Simulation summary

With HSE, we obtain for FeAg2ZnO4 (P2/m, no. 10) (two-up, one-down spin sequence) a magnetic moment per atom of 0.08 μB/atom. With r²SCAN, we obtain for MnGeSe4 (C2/m, no. 12) a magnetic moment per atom of 0.47 μB/atom. With GGA-PBEsol, we obtain for CrPt5 (Pm) a magnetic moment per atom of 0.00 μB/atom. In experiments on FeCo2Ga (Fm-3m), the saturation moment per atom is 1.292 μB. Calculations on Heusler FeCo2Ga with GGA-PBEsol yield a magnetic moment per atom of 1.25 μB/atom. Calculations on Hf4VCN4 (I4mm) with HSE yield a magnetic moment per atom of 0.25 μB/atom. Calculations on Ti4WMn5 (P4/mmm, no. 123) with optPBE-vdW yield a magnetic moment per atom of 0.13 μB/atom. Calculations on MgMnRu2 (R-3m, no. 166) ((0001) biaxial strain, ε_∥ = +3%, ε_⊥ = 0) with HSE yield a magnetic moment per atom of 0.35 μB/atom. With HSEsol, we obtain for Cr4SnS8 (F-43m) (spins tetrahedral) a magnetic moment per atom of 0.00 μB/atom. Calculations on Au7Mn2 (P-31m, no. 162) with TM (remark: not the ground state) yield a magnetic moment per atom of 0.96 μB/atom. Calculations on Sr2MnNbO6 (Fm-3m, no. 225) (I4/mmm starting geometry) with HSE yield a magnetic moment per atom of 0.40 μB/atom. With GGA-PBEsol, we obtain for ScCoNiGe2 (I-4m2, no. 119) a magnetic moment per atom of 0.17 μB/atom. With PBEsol+SOC, we obtain for AmP (R-3m, no. 166) (remark: not the ground state) a magnetic moment per atom of 0.00 μB/atom. Calculations on VW2Se4Te2 (P3m1) (on the lattice of TaW2Se4Te2) with LDA yield a magnetic moment per atom of 0.09 μB/atom. Calculations on MoGeO4 (P-421m, no. 113) with TPSS yield a magnetic moment per atom of 0.33 μB/atom. As measured, UAsTe (I4/mmm) has a saturation moment per atom of 0.43 μB (magnetization). With HSE, we obtain for UAsTe (I4/mmm) a magnetic moment per atom of 0.83 μB/atom. With HSE, we obtain for La2FeO4 (I4/mmm, no. 139) a magnetic moment per atom of 0.55 μB/atom. Calculations on Co3Pt2PdNi2 (Pmmm, no. 47) (+2.4% [001] uniaxial strain, lateral dimensions fixed) with rSCAN yield a magnetic moment per atom of 1.11 μB/atom. Calculations on SiMnSe4 (C2/m) (+1% biaxial strain in the (100) plane, other dimensions held) with r²SCAN+rVV10 yield a magnetic moment per atom of 0.49 μB/atom. With GGA-PBEsol, we obtain for NpAsS (P4/nmm, no. 129) (+1.5% (001) biaxial strain) a magnetic moment per atom of 1.20 μB/atom. In experiments on FeNi2Ga (orthorhombic martensite), the saturation moment per atom is 0.792 μB (5 K). With r²SCAN, we obtain for L10 FeNi2Ga (I4/mmm) (remark: doubtful: it relaxed to a cell whose proportions differ from the given one's by over 8%) a magnetic moment per atom of 1.01 μB/atom. With r²SCAN, we obtain for PbBi3Fe3TiO12 (R3) a magnetic moment per atom of 0.75 μB/atom. In experiments on Fe2O3 (R-3c), the saturation moment per atom is 0.002 μB (α (hematite), in a saturating field, along perpendicular to [111], weak ferromagnetic moment of canted antiferromagnet). Calculations on hematite (Fe2O3) with optB88-vdW+SOC yield a magnetic moment per atom of 1.20 μB/atom. Calculations on UHg2 (P6/mmm, no. 191) with LDA yield a magnetic moment per atom of 0.99 μB/atom. Calculations on ZrNi4Sb (F-43m, no. 216) (+1.2% (001) biaxial strain) with SOGGA yield a magnetic moment per atom of 0.16 μB/atom.